formula	space group	case	observed	method	result
NaLaHfSnO6	I-4, No. 82	+0.8% uniaxial strain parallel to [110]	-	PBEsol	volume per atom 13.0 A^3/atom
MgCdSn2O6	Cm	-3% uniaxial strain along [100]	-	PBE	E_strained − E_unstrained 2.630 meV atom⁻¹; uniaxial stress σ (positive in tension) -1.851 GPa
B20 manganese silicide	P213, No. 198	-	saturation moment per atom = 0.2 μB (cubic B20, single crystal, SQUID magnetometry)	TPSS	total magnetic moment per atom 0.49 Bohr magnetons per atom
In4Ga3P6As	Cm, No. 8	-	-	PBEsol	theoretical direct band gap 0.733 eV